Calculated properties

In6AlSb7 (indium aluminum antimonide) in No. 160 by DFT-r2SCAN -> lattice constant a 4.600 Å, lattice constant c 78.80 Å, density 5.409 g/cm³, mean distance to the nearest neighbour 2.800 Å, shortest distance from In to its first shell of neighbours 2.825 Å, longest distance from In to its first shell of neighbours 2.848 Å
ScFe2CoC in P4/mmm by HLE17 -> magnetic moment 0.99 μB/atom
As4 Ga1 In5 N2 in No. 8, -3% biaxial strain in the (010) plane by GAM -> calculated band gap 0.00 eV
Pd-Bi compound Pd2Bi in No. 36, on the lattice of Pd2Sb by HSEsol -> calculated band gap 0.00 eV [measured: unstrained Pd2Bi (B8_1, P63/mmc): band gap 0 eV (a metal, no gap)]
Li2US3 in C2/m by DFT-PBEsol -> shear modulus (Hill average) 26.26 GPa, Young's modulus (Hill average) 65.82 GPa, largest spin moment on one atom 1.738 μB, Poisson's ratio (Hill average) 0.253, longitudinal speed of sound in a polycrystal 3.936 km/s, transverse speed of sound in a polycrystal 2.263 km/s
Rb-Cu-Bi compound RbCu4Bi3 in No. 123 by SevenNet-l3i5 (machine-learned potential) -> shear modulus (Hill average) 10.24 GPa, Young's modulus (Hill average) 27.58 GPa, elastic constant C11 36.12 GPa, elastic constant C12 28.45 GPa, elastic constant C13 23.85 GPa, elastic constant C33 46.13 GPa
Ag5 Cl4 F1 in No. 139 by DFT-PBEsol -> volume 20.4 Å³/atom
TiMo2S8 in P-3m1 by LMBJ -> calculated band gap 0.48 eV
Pt3Ni3Ge4 (platinum nickel germanide) in No. 8 by MACE-MPA-0 (machine-learned potential) (remark: without LO-TO splitting) -> highest zone-center phonon 252 cm-1
U2Fe3Si (uranium iron silicide) in No. 194 by OFR2 -> density of states within about 0.4 eV of the Fermi level 1.470 states/eV per atom
Sr3MoO6 in C2/m by DFT-r2SCAN -> formation energy -2.88 eV/atom
C10H10Au2Cl2N2O2 in No. 2 by r²SCAN+D3(BJ) (remark: doubtful) -> hole mass (harmonic mean over directions) 5.812 m_e
As3 O10 Sn2 in No. 8 by DFT (LDA) -> density of states within about 0.4 eV of the Fermi level 0.194 states/eV per atom
Co-Rh-Pd compound CoRh6Pd in No. 123 by DFT-HSE06 -> calculated band gap 0.00 eV
Fe-Co compound Fe7Co in No. 47 by rVV10 -> formation energy -0.01 eV/atom
Sc-Mn-Ni compound Sc2MnNi3 in No. 65, +1.6% uniaxial strain along [001] by MACE-MPA-0 (machine-learned potential) -> energy relative to the unstrained cell 0.957 meV/atom, uniaxial stress, positive in tension 1.325 GPa
Ti-V-Mo-Co compound Ti3V3MoCo in No. 148 by DFT-PBEsol -> density of states within about 0.4 eV of the Fermi level 1.207 states/eV per atom
CoPtNi5 in R3m by MACE-MPA-0 (machine-learned potential) -> elastic constant C44 80.37 GPa, Poisson's ratio (Hill average) 0.308, longitudinal speed of sound in a polycrystal 5.559 km/s, transverse speed of sound in a polycrystal 2.928 km/s, elastic Debye temperature 426.8 K
KSrCO3F in P-6m2, -2% biaxial strain in the (0001) plane by WC -> energy relative to the unstrained cell 5.046 meV/atom, mean in-plane stress, positive in tension -2.675 GPa
H8 N2 S2 Si4 in No. 15, -3% biaxial strain in the (100) plane by r²SCAN+rVV10 -> electron effective mass 1.73 m_e
Ge1 Mn2 Si1 in No. 4, +1.6% biaxial strain in the (001) plane by DFT-HSE06 -> calculated band gap 0.00 eV
Be3CdHg3S7 (beryllium cadmium mercury sulfide) in No. 160 by PET-OMAD-S (machine-learned potential) -> bulk modulus 66 GPa
Ag1 Ga1 P2 Se6 in No. 163, +0.5% biaxial strain in the (0001) plane by r²SCAN+D3(BJ) -> electron effective mass 0.22 m_e
Ti5Co6Cu in Immm by DFT-HSE06 -> volume 12.3 Å³/atom
C1 F1 I3 in No. 62, at 3 GPa by MACE-MPA-0+D3(BJ) (machine-learned potential) -> volume 27.5 Å³/atom
Ir-Ru compound IrRu7 in No. 225, +1.5% shear strain between [110] and [001] by TM -> density of states within about 0.2 eV of the Fermi level 1.003 states/eV per atom
Hf-Cr-Pt compound HfCrPt6 in No. 123 by r²SCAN-L -> volume 15.8 Å³/atom
Lu6In2N in Fm-3m by TM -> density of states within about 0.2 eV of the Fermi level 0.872 states/eV per atom
Sb3 Sc1 Se4 Te2 in No. 8, -3% uniaxial strain along [010], other dimensions held by HSE06+D3 -> calculated band gap 0.86 eV
NiIrSn8 in C222 by MGGAC (remark: doubtful) -> density of states within about 0.2 eV of the Fermi level 0.310 states/eV per atom
Co-Zn-Sn compound Co2ZnSn4 in No. 166 by DFT-PBEsol -> density of states within about 0.2 eV of the Fermi level 0.498 states/eV per atom
theophrastite (H2NiO2) by rev-vdW-DF2 -> elastic constant C44 35.90 GPa, largest spin moment on one atom 1.587 μB, Poisson's ratio (Hill average) 0.239 [measured: ordered moment 2 μB (beta, brucite type, powder, for Ni, neutron diffraction)]